Task: estimate the Stillinger-Weber (force field) result for zinc-blende ZnSe (F-43m) (-2% biaxial strain in the (001) plane).
Answer: volume 22 Å³ per atom
In experiments on unstrained ZnSe (F-43m), the volume is 22.76 Å³/atom (diffraction).